First-principles data

DFT-r2SCAN predicts that Bi1 Br2 I4 Na2 Tl1 [P1] has a theoretical direct band gap of 2.791 eV.
HSE06+D3 predicts that HP1-SiS₂ (+2.4% strain applied along the [010] axis) has a theoretical direct band gap of 4.602 eV.
HSE06+D3 gives In1 S1 [R3̄m] ([112̄0], [0001] shear strain component = +3%) a theoretical direct band gap of 1.748 eV, an energy relative to the unstrained structure of 0.422 meV atom⁻¹ and a shear stress of 0.174 GPa. Experimentally, unstrained In1 S1 (orthorhombic, Pnnm) has a smallest direct gap of 2.58 eV (single crystal, 10 K, optical absorption).
evGW@r2SCAN predicts that K1 Rh1 S2 [R3̄m] has a theoretical direct band gap of 0.633 eV.
DFT-HSE06 gives Mg1 O3 Si1 [R32] (under 4 GPa pressure) a theoretical direct band gap of 7.607 eV. Experiment gives Mg1 O3 Si1 (enstatite, Pbca) at ambient pressure a band gap of 8.8 eV (300 K, normal-incidence specular reflectance).
TASK gives Cd1 Pb2 S5 Sn2 [R3̄m] (-0.75% (0001) biaxial strain) a theoretical direct band gap of 1.130 eV.
DFT-HSE06 predicts that Bi1 Ga1 O3 [Cm] has a theoretical direct band gap of 4.219 eV.
evGW@r2SCAN gives As2 Ba1 Ge1 O8 [C2/m] (-3% (001) biaxial strain) a theoretical direct band gap of 6.932 eV.
HISS gives ordered Cd₀.₂₅Hg₀.₂₅Zn₀.₅Te [R3m] a theoretical direct band gap of 1.376 eV.
DD-r2SCANH predicts that Al2PAsO8 [Cmmm] (+1.2% shear strain between [001] and [100]) has a theoretical direct band gap of 5.734 eV.
r2SCANh gives ordered Sn₀.₁₂₅Ge₀.₁₂₅Si₀.₇₅ [P4̄2m] (-2.4% (001) biaxial strain) a theoretical direct band gap of 0.466 eV.
HISS gives Ag2 As1 Cu1 Te4 [I4̄] (+2% biaxial strain in (110), no Poisson relaxation) (remark: doubtful) a theoretical direct band gap of 0.561 eV.
GW (G₀W₀@r2SCAN) predicts that InB3N4 [Cm] (-1% biaxial strain in the (001) plane) has a theoretical direct band gap of 1.536 eV.
N12-SX gives Fr5CuO2Se [P4/mmm] (on the lattice of Fr5CuO2Po) a theoretical direct band gap of 1.489 eV.
DFT-HSE06 gives Mg1 O1 [P4₂/mnm] a theoretical direct band gap of 5.131 eV. Experiment gives Mg1 O1 (Fm-3m) a band gap of 7.77 eV (reflectance).
HISS+SOC predicts that Cu3 S2 Ta1 Te2 [Cmm2] has a theoretical direct band gap of 2.687 eV.